Simulation summary

Measurements on CdS (phase not stated) find an ionisation energy of 6.7 eV (single crystal, (110) face, 1x1 surface). When the (110) face of zinc-blende CdS (F-43m) (slab thickness = 12.4 Å) is calculated with WC, the ionization potential is 5.94 eV. We ran WC on a (110) film of PtFe (approximately 8 Å thick, with Mn on the outermost Fe sites) and found that its work function is 4.60 eV. In the lab, W (Im-3m) shows a mean surface energy of 2.9 J/m² (crystal-vapour). When the (110) face of W (slab thickness = 8.9 Å) is calculated with rev-vdW-DF2, the surface energy is 3.65 J/m². When the (101) face of Ta2Si (I4/mcm) (slab thickness = 3.9 Å) is calculated with MACE-MPA-0 (machine-learned potential), the surface energy is 2.44 J/m². When BN (P-6m2) is measured, the optical gap is 6.04 eV (deep-UV cryogenic micro-photoluminescence of the exciton). We ran PBE0@PBE on BN (P-6m2) and found that its calculated band gap is 6.37 eV. As measured, Fe (Im-3m) has a volume of 11.84 Å³/atom (diffraction). We ran MEAM (force field) on Fe (Fd-3m) and found that its volume is 12.3 Å³ per atom. We ran GGA-PBE on Al substituting for Pb (next to 3 S and 3 Te) in Pb3SSeTe (P3m1) (1 in 12) (remark: doubtful) and found that its net spin moment of the cell is 0.331 μB and its largest spin moment on one atom is 0.036 μB. We ran LAK on ZrSc3B2C4 (Amm2) and found that its density of states within about 0.4 eV of the Fermi level is 0.282 states/eV per atom. When the (110) face of WNi (P4/mmm) (slab thickness = 11.3 Å) is calculated with GGA-PBE (remark: doubtful), the density of states within about 0.2 eV of the Fermi level is 0.914 states/eV per atom. In the lab, AlN (phase not stated) shows a band gap of 6.3 eV (5 K). We ran HSE06 on rock-salt AlN and found that its calculated band gap is 6.04 eV. We ran GGA-PBE on BaSr4Al9 (R-3m) and found that its density of states within about 0.4 eV of the Fermi level is 0.487 states/eV per atom and its energy of mixing from Sr5Al9 and Ba5Al9 in the R-3m structure is -8.644 meV/atom. When a sheet of Sn2S3Se (Pm) (2 layers) is calculated with PBEsol+D3(BJ) (remark: doubtful: it includes the strain energy of another functional's geometry), the cleavage energy is 0.64 J/m².